Calculated properties

| Compound | Space group | Case | Theory | Remark | Result | lab value |
|---|---|---|---|---|---|---|
| CdMg3O4 | #6 | neutral Cd vacancy defect (VCd), 32-atom cell | GGA-PBEsol | - | mean outward shift of the defect site's first shell of neighbours 0.145 Å; largest shift of a host atom 0.476 Å | - |
| Cd4ZnS2Se3 | #44 | - | Stillinger-Weber (force field) | - | volume 25.5 Å³ per atom | - |
| Ca2N | #166 | - | DFT-LDA | doubtful: it includes the strain energy of another functional's geometry | formation energy -0.99 eV per atom | - |
| In3GaN4 | #8 | substitutional Cd impurity at the Ga site (CdGa), under +1.2% of biaxial strain in the (001) plane ({10-11} on the underlying hexagonal axes), 1 in 4 | DFT-LDA | doubtful: it includes the strain energy of another functional's geometry | substitution energy 2.66 eV | - |
| Al2O3(100) slab | #60 | 14.2 Å film | GGA-PBE | - | calculated band gap 4.03 eV | bulk Al2O3 (α (sapphire), R-3c): band gap 8.8 eV |
| Cd2NF(11-20) slab | #166 | 3.5 Å film | AM05 | - | calculated band gap 0.00 eV | bulk Cd2NF (alloy, Fm-3m): optical gap 2.48 eV (298 K, UV-vis diffuse reflectance) |
| Ga3AlIn2N6(10-10) slab | #157 | 9.9 Å film | HSE06@PBE | - | calculated smallest direct gap 2.379 eV | - |
| R8 Ge | R-3 | neutral Ge vacancy (site 1 of 2), 32-atom cell, from the pure elements | GFN1-xTB (tight binding) | doubtful: it includes the strain energy of another functional's geometry | formation energy 0.59 eV | - |
| MgZn2O3 | #8 | neutral Zn vacancy defect (VZn) (site 2 of 4), 36-atom cell, from the pure elements | GGA-PBE | - | formation energy 5.53 eV | - |
| Al6P5N | #157 | neutral P vacancy defect (VP) (site 2 of 2), 36-atom cell | HSE06 hybrid DFT | doubtful | net spin moment of the cell 1 μB | - |
| Fe2PtPd | Pmmm | - | PW91 | - | density of states within about 0.2 eV of the Fermi level 0.633 states/eV per atom; mean Fermi velocity 4.494 10⁵ m/s; spin polarisation near the Fermi level -45.35 %; largest spin moment on one atom 2.910 μB | - |
| Li3Ga2 | R-3m | (0001) surface, 18.4 Å film | DFT-LDA | doubtful: it includes the strain energy of another functional's geometry | surface energy 2.10 J/m² | - |